Simulation summary

formula; space group; expt.; theory; result
C14H18O10S2; P-1; volume 10.56 Å³/atom (296 K, diffraction); r2SCAN+rVV10; volume 9.8 A^3/atom
TaCrP; P4/nmm; -; r²SCAN; "ε″ (interband, 3 eV) 20; ε″ (interband, 5 eV) 7.5"